Simulation summary

Zn2SiS4 (space group I-42d, #122) | DFT-HSE06 | volume 20 Å³ per atom
Ta2Co (space group I4/mcm, #140) | EAM (force field) | volume 16 Å³ per atom [observed: volume = 15.49 Å³/atom (diffraction)]
Na2YSbO4 (space group P2/m, #10) | DFT-PBEsol | volume 14 Å³ per atom
zinc-blende SiGe, uniaxially strained by +2% along [001] | OFR2 | volume 21 Å³ per atom
C10H12N2 (space group Cc, #9), pressurized to 2 GPa | SCAN+rVV10 (remark: doubtful: the cell isn't fully relaxed) | volume 8 Å³ per atom [observed: C10H12N2 (Cc) at ambient pressure: volume = 8.86 Å³/atom (100 K, diffraction)]
Ta7Cu6 (space group R-3m, #166) | DFT-PBEsol | volume 15 Å³ per atom
C9H14Cl6N2O4 (space group P21) | SevenNet-0+D3(BJ) (machine-learned potential) | volume 12 Å³ per atom [observed: volume = 12.39 Å³/atom (293 K, diffraction)]
Y3Ni2Ag3 (space group P-62m), -2% biaxial strain in the (0001) plane | PET-OMAD-S (machine-learned potential) | volume 19 Å³ per atom
SnPbMg2Se2Te2 (space group P3m1), -2% biaxial strain in the (0001) plane | DFT-r2SCAN | volume 31 Å³ per atom
Cd5SnSe4Te2 (space group Pmm2) | DFT-r2SCAN | volume 26 Å³ per atom
cubic HfO2 | DFT-HSE06 | volume 11 Å³ per atom [observed: volume = 11.15 Å³/atom (diffraction)]
AgAl5 (space group P4/mmm) | DFT (LDA) | volume 16 Å³ per atom
BaSb7O9 (space group P4/mmm) | DFT-PBEsol | volume 16 Å³ per atom
Si2SO3 (space group C2), C2 order with 38% unlike pairs | DFT-r2SCAN | volume 16 Å³ per atom
LiLuH4 (space group I4_1/a, #88) | DFT-r2SCAN | volume 10 Å³ per atom
Ag9Cu (space group P4/m, #83) | EAM (force field) | volume 17 Å³ per atom